chalcopyrite ZnSnAs$_2$ in I$\bar{4}$2d (-2.4% strain applied along the [001] axis) was studied in DFT (r2SCAN), where its volume per atom equals 25.1 A^3/atom. Experimentally, unstrained ZnSnAs2 (I-42d) has a volume of 25.04 Å³/atom (diffraction).
Within BLYP, SrZn2 in I41/amd is found to have a volume per atom of 27.5 A^3/atom. Measurements on SrZn2 (Imma) find a volume of 24.28 Å³/atom (diffraction).